First-principles data

[PBE] GeHfO3 in Amm2: me* = 0.57 mₑ
[GW (G0W0@PBEsol)] S1 Se1 Zr1 in #156: calculated bandgap = 1.09 eV [measured: S1 Se1 Zr1 (alloy, P-3m1): band gap = 1.32 eV (optical absorption)]